| Formula | Symmetry | Case | Functional | Remark | Result | measured |
|---|---|---|---|---|---|---|
| Na3Ag3W2O6F6 | R-3 | - | r²SCAN+rVV10 | - | energy of formation -2.23 eV per atom | - |
| CuGe2MgMn4O12 | P1 | - | DFT-r2SCAN | - | net moment 0.25 μB per atom | - |
| Cu3NaO4 | Pm-3n | compare: mixture | RPBE against the same mixture | - | energy in RPBE above the mixture of its competing phases 53 meV per atom | - |
| Au3AsSe3 | R3c | - | DFT-HSE06 | - | calculated band gap 1.64 eV | - |
| rutile-type F2Ni | - | - | r²SCAN+U | - | mean altermagnetic splitting 0.050 eV; lead of the best altermagnetic order over the best other 4.1 meV per magnetic atom | - |
| BaLaO6Ti2 | Fm-3m | - | DFT-PBE | - | shear modulus 95.7 GPa; Young's modulus 243 GPa | - |
| BMnNb | P-62m | - | DFT-r2SCAN | - | density 7.97 g/cm³; cohesive energy 5.78 eV/atom; states at Fermi level 0.397 per eV per atom | - |
| FeK3O4 | I-42m | - | DFT-r2SCAN | - | volume 18.6 Å³ per atom | FeK3O4 (Pnma): volume = 17.15 Å³/atom (diffraction) |
| P2SrZn2 | P-3m1 | - | DFT-r2SCAN | - | density 4.55 g/cm³ | - |
| AsHo3S6 | R3 | - | DFT-HSE06 | 4f levels left out | calculated least direct gap 2.78 eV | - |
| KSc2F7 | I4/mmm | - | DFT-r2SCAN | - | volume 12.9 Å³ per atom | - |
| AgMgF3 | R-3c | - | DFT-HSE06 | - | energy of formation -2.66 eV per atom | - |
| B4SrZn | Cmmm | - | r²SCAN+rVV10 | - | volume 11.2 Å³ per atom | - |
| LuCu5S4 | P21/m | - | DFT-PBE | - | net moment 0.00 μB per atom | - |
| Co5Fe4Ge3 | Imm2 | - | DFT-r2SCAN | - | largest atomic moment 3.00 μB; magnetisation 1.44 T; size of the spin polarisation at Fermi level 93 %; lead of parallel spins over the best other order 93 meV per magnetic atom | - |
| Al4CoCuHf | P4/mmm | spin-unpolarized | DFT-r2SCAN | - | bulk modulus 130 GPa | - |